mBJ predicts that SrCaTiO4 (space group Cmcm) (cell parameters taken from SrCaGeO4) (remark: doubtful) has a harmonic average of the effective mass of holes over crystal directions of 1.667 mₑ.
SevenNet-l3i5 (machine-learned potential) predicts that CdGeP2 (space group P-4m2) has a volume per atom of 23.1 Å^3/atom. Measurements on CdGeP2 (I-42d) find a volume of 22.15 Å³/atom (diffraction).
r²SCAN predicts that Cs2HI (space group P4/mbm) (under biaxial strain of -0.5% in the (001) plane) has an out-of-plane strain normal to (001) of 0.186 %.
GGA-PBEsol predicts that Cs2PuO2Br4 (space group C2/m) (remark: doubtful) has a calculated band gap Eg of 0.00 eV.
DFT-LDA gives BaSr2Lu2O6 (space group I4/mmm) a conduction-band effective mass of 1.13 mₑ.
r²SCAN gives AlAsSSe3 (space group P1) (-0.8% uniaxial strain along [010]) a calculated band gap Eg of 1.19 eV.
r²SCAN-L predicts that Ti3RuZn2 (space group P4/mmm) has a near-Fermi-level density of states (DOS, window half-width ≈ 0.4 eV) of 0.620 states/eV per atom.
EV93 gives Sc3Y2Ga2N7 (space group R3m) (+2.4% biaxial strain in the (0001) plane, other dimensions held) a harmonic average of the effective mass of holes over crystal directions of 0.528 mₑ.
MACE-MPA-0 (machine-learned potential) gives Y5ScIr3Pd3 (space group Imm2) a Voigt–Reuss–Hill shear modulus of 34.69 GPa, a polycrystalline Young's modulus (Hill) of 94.40 GPa, a polycrystalline Poisson's ratio ν (Hill average) of 0.361, a longitudinal wave speed cL in a polycrystal of 4.111 km/s, an isotropic aggregate VS of 1.919 km/s and an elastic Debye temperature θD of 235.6 K.
DFT-LDA predicts that L12-ordered Fe3Pt (under biaxial strain of +0.5% in the (111) plane) has a magnetic moment per atom of 1.99 μB/atom. As measured, unstrained Fe0.75Pt0.25 (Pm-3m) has a saturation moment per atom of 2.15 μB.
GGA-PBEsol predicts that V3GeN2 (space group P63/mmc) has a formation energy from the elements of -0.96 eV/atom.
HSE06+D3 gives SO2 (space group Aea2) (-1% uniaxial deformation along [010]) a conduction-band effective mass of 2.75 mₑ.